Zr2PbCaO6 (space group Amm2, #38), at 8 GPa; HSE06@PBE; theoretical minimum direct energy gap 4.182 eV
Rb3NaH4 (space group Fmm2, #42); r²SCAN; electron effective mass m* 0.54 m_0
MoReS4, sheet; PBE (remark: without LO-TO splitting); ω_max(Γ) 407 cm^-1
MoTiHf2Si4 (space group Pmmm, #47), at 12 GPa; r²SCAN; lattice parameter a 3.617 Å; unit cell dimension b 4.371 Å; unit cell dimension c 7.419 Å; ρ_calc 8.679 g/cc; mean nearest-neighbor separation 2.559 Å; minimum first-shell distance around Mo 2.537 Å
Nb2TaCaO6 (space group Amm2, #38), -3% biaxial strain in the (100) plane; PBE; average DOS within approximately ±0.2 eV of the Fermi level 0.426 states/eV per atom
CaHfS3 (calcium hafnium sulfide) (space group P3m1, #156); HSE06; theoretical electronic band gap 2.0 eV
hexagonal diamond tin (space group P6_3/mmc, #194), -3% biaxial strain in the (11-20) plane; PBEsol; average DOS within approximately ±0.2 eV of the Fermi level 0.078 states/eV per atom; total energy per atom referenced to zero strain 16.89 meV atom⁻¹; mean in-plane stress (negative in compression) -2.587 GPa
In5N2As3 (space group C2, #5), -1.5% biaxial strain in the (001) plane; LAK; cell volume per atom 23 Å³/atom
MnF2 (space group P42/mnm), on the lattice of NiF2; PBE+U; theoretical minimum direct energy gap 3.719 eV [experiment: unstrained MnF2 (rutile, P42/mnm): band gap 9.0 eV]
HgInGaTe4 (space group I-4), +1.5% biaxial strain in the (001) plane; r²SCAN; harmonic mean of the directional hole effective masses 0.220 m_0; total energy per atom referenced to zero strain 1.386 meV atom⁻¹; mean in-plane stress (negative in compression) 0.415 GPa
PdFe2Ru (space group P4/mmm, #123); PBEsol (remark: doubtful); lattice parameter a 3.010 Å; unit cell dimension c 5.715 Å; ρ_calc 10.24 g/cc; mean nearest-neighbor separation 2.550 Å
Al4MoTi (space group P2/c, #13); r2SCAN+rVV10; theoretical electronic band gap 0.0 eV
Mn2Y2O7 (space group Fd-3m, #227), spins alternating (001) planes; HSE06; theoretical minimum direct energy gap 2.842 eV; largest local spin magnetic moment μ_spin 2.976 Bohr magnetons
AlCa2Li (space group Fm-3m, #225); PBEsol; ρ_calc 1.775 g/cc; mean nearest-neighbor separation 3.260 Å; lattice parameter a 7.529 Å; Ca-site bond length averaged over the 8 nearest neighbours 3.260 Å
NbTi2BaO6 (space group R32, #155), at 6 GPa; PBEsol; lattice parameter a 5.467 Å; unit cell dimension c 13.21 Å; ρ_calc 6.145 g/cc; mean nearest-neighbor separation 2.009 Å; Nb-site bond length averaged over the 3 nearest neighbours 2.018 Å
ferruccite (sodium tetrafluoroborate) (space group Cmcm, #63); PBEsol; electron effective mass m* 0.64 m_0
Sn4Si4C5Ge3 (space group P3m1), -1.2% biaxial strain in the (0001) plane; rev-vdW-DF2; lattice parameter a 3.406 Å; unit cell dimension c 27.02 Å; ρ_calc 5.293 g/cc; mean nearest-neighbor separation 2.096 Å; minimum first-shell distance around Sn 2.136 Å; d_max from Sn to its first coordination shell 2.435 Å
In2SeS (space group P6_3mc, #186), at 4 GPa; GW (G0W0@PBE); theoretical electronic band gap 1.5 eV
NbTa6C7 (space group Immm, #71); r2SCAN+SOC (remark: doubtful: it includes the strain energy of another functional's geometry); E_f -0.7 eV/atom
AlNi2Ba2 (space group Fdd2, #43); PBE; E_f -0.1 eV/atom
Ni4CoSi10 (space group I4/mmm, #139), -2% biaxial strain in the (001) plane; PET-OMat-S (machine-learned potential); total energy per atom referenced to zero strain 4.648 meV atom⁻¹; mean in-plane stress (negative in compression) -2.907 GPa
TaWS8 (space group P422); PET-OMat-S (machine-learned potential); softest optical mode frequency at q = 0 (negative if unstable) -128.8 cm^-1
ScAlO3 (scandium aluminate) (space group R32, #155); revPBE (remark: doubtful); harmonic mean of the directional hole effective masses 1.242 m_0
Mg (magnesium) (space group Im-3m, #229); AM05; cell volume per atom 22 Å³/atom [experiment: Mg (P63/mmc): volume 23.24 Å³/atom (diffraction)]
AuCrV2 (space group P4/mmm, #123); PBEsol; average DOS within approximately ±0.2 eV of the Fermi level 1.072 states/eV per atom; average band velocity magnitude at EF 2.671 10⁵ m/s
Al2GaIn2N5 (space group R3m, #160); PET-OMat-S (machine-learned potential); softest optical mode frequency at q = 0 (negative if unstable) 64.26 cm^-1
Zr3Se5S, free-standing 2D crystal, on the lattice of Sn3Se5S; HSE03; electron affinity χ 4.9 eV
ZrTiCo2Bi2 (space group P-4m2); LDA (remark: without LO-TO splitting); ω_max(Γ) 254 cm^-1
NiSi2 (nickel disilicide) (space group Fm-3m, #225), -0.75% biaxial strain in the (001) plane; PBE; cell volume per atom 13 Å³/atom [experiment: unstrained NiSi2 (Fm-3m): volume 13.17 Å³/atom (diffraction)]
β-silicon nitride (space group P6_3/m, #176), +2.25% shear strain between [0001] and [11-20]; PBE; total energy per atom referenced to zero strain 1.678 meV atom⁻¹; stress in shear 2.249 GPa
K2MoCl6 (potassium hexachloromolybdate(IV)) (space group Fm-3m, #225), +1.5% biaxial strain in the (111) plane; PBEsol; lattice parameter a 9.754 Å; ρ_calc 2.770 g/cc; mean nearest-neighbor separation 2.599 Å; minimum first-shell distance around Mo 2.366 Å; d_max from Mo to its first coordination shell 2.366 Å; strain perpendicular to the (111) plane -0.962 % [experiment: unstrained K2MoCl6 (K2PtCl6 type, Fm-3m): a = 9.85 Å]
FeB-type titanium monosilicide, -0.75% biaxial strain in the (001) plane; PET-OMat-S (machine-learned potential); cell volume per atom 15 Å³/atom